DFT results

| Compound | Symmetry | System | Functional | Result | experiment |
|---|---|---|---|---|---|
| monoclinic MgCdZnO3 | Cm | point defect Li(Zn), 1-in-6 replacement | PBEsol | lattice constant a 11.05 Å; lattice constant b 3.296 Å; lattice constant c 4.733 Å; mean distance from the doped site to its 4 nearest neighbours 1.999 Å; change in volume per atom -0.560 % | - |
| rhombohedral TiVO3 | R3c | point defect Zr(Ti), 1-in-8 replacement | PBE | lattice constant a 5.050 Å; lattice constant c 14.26 Å; mean distance from the doped site to its 6 nearest neighbours 2.119 Å; change in volume per atom 1.669 % | - |
| CdI2-type FeI2 | - | point defect Sb(Fe), 1-in-8 replacement | rev-vdW-DF2 | lattice constant a 4.028 Å; lattice constant c 6.660 Å; mean distance from the doped site to its 6 nearest neighbours 2.987 Å; change in volume per atom 4.035 % | - |
| trigonal CoNiCu | P3m1 | point defect Li(Cu), Li doping level: 25% | PBEsol | lattice constant a 2.455 Å; lattice constant c 6.111 Å; mean distance from the doped site to its 12 nearest neighbours 2.491 Å; change in volume per atom -0.350 % | - |
| CdZnTe2 | P3m1 | Tl substituting for Cd, 1 in 9 | PBEsol | lattice constant a 4.433 Å; lattice constant c 7.382 Å; mean distance from the doped site to its 4 nearest neighbours 2.949 Å; change in volume per atom 1.282 % | - |
| ZrO2 | - | (100) film, about 7 Å thick | PBE | lattice constant a 3.264 Å; lattice constant b 4.902 Å; mean distance to the nearest neighbour 2.025 Å; height between the outermost atoms 6.880 Å | - |
| cubic SrSi2 | - | point defect Ge(Si), 1-in-16 replacement | r2SCAN | lattice constant a 6.557 Å; mean distance from the doped site to its 3 nearest neighbours 2.461 Å; change in volume per atom 0.582 % | - |
| orthorhombic TaWCN | Pmm2 | ε_biaxial = -2%, strain plane (001) in the ordered-cell basis | PBEsol | lattice constant a 2.791 Å; lattice constant b 2.862 Å; lattice constant c 5.106 Å | - |
| tetragonal Sn3ZnO4 | I4mm | - | PBE+D3(BJ) | lattice constant a 5.442 Å; lattice constant c 9.213 Å | - |
| Janus SnSSe | P3m1 | - | PBE+D3(BJ) | lattice constant a 3.758 Å; lattice constant c 5.883 Å; density 5.303 g/cm³; mean distance to the nearest neighbour 2.646 Å; mean spacing of the layers 5.883 Å | - |
| triclinic SnGeS3Se | P1 | - | r2SCAN | lattice constant a 5.835 Å; lattice constant b 5.942 Å; lattice constant c 6.272 Å | - |
| rammelsbergite (NiAs2) | - | - | PBEsol | lattice constant a 4.729 Å; lattice constant b 5.754 Å; lattice constant c 3.526 Å; density 7.219 g/cm³; mean distance to the nearest neighbour 2.329 Å; shortest distance between two atoms 2.329 Å | a = 4.758, b = 5.795, c = 3.545 Å (diffraction, on the paper's own axes), density = 7.091 g/cm³ (rammelsbergite, calculated from cell, X-ray) |
| orthorhombic Ru2PSb | Pmn2_1 | - | PBE | lattice constant a 3.141 Å; lattice constant b 6.466 Å; lattice constant c 6.268 Å | - |
| tetragonal In4As3P | P-42m | +1.6% biaxial strain in the (001) plane | PBE | lattice constant a 6.231 Å; lattice constant c 6.023 Å | - |
| monoclinic Mg2Cd2HgTe5 | C2 | - | r2SCAN | lattice constant a 14.55 Å; lattice constant b 6.523 Å; lattice constant c 10.30 Å; density 5.324 g/cm³; mean distance to the nearest neighbour 2.809 Å; β of the conventional cell 134.8 ° | - |
| monoclinic Ti3WSi8 | C2 | - | r2SCAN | lattice constant a 3.502 Å; lattice constant b 13.53 Å; lattice constant c 7.132 Å | - |